w-BN in P63mc (+0.75% shear strain between [11-20] and [1-100]) was studied in DFT (r2SCAN), where its calculated smallest direct gap equals 8.989 eV. When BN (hexagonal layered, P63/mmc) is measured, the smallest direct gap is 6.36 eV (film, 300 K, photocurrent excitation spectroscopy). Within rev-vdW-DF2, trigonal AlB2P3 in P3m1, No. 156 is found to have a calculated smallest direct gap of 1.457 eV.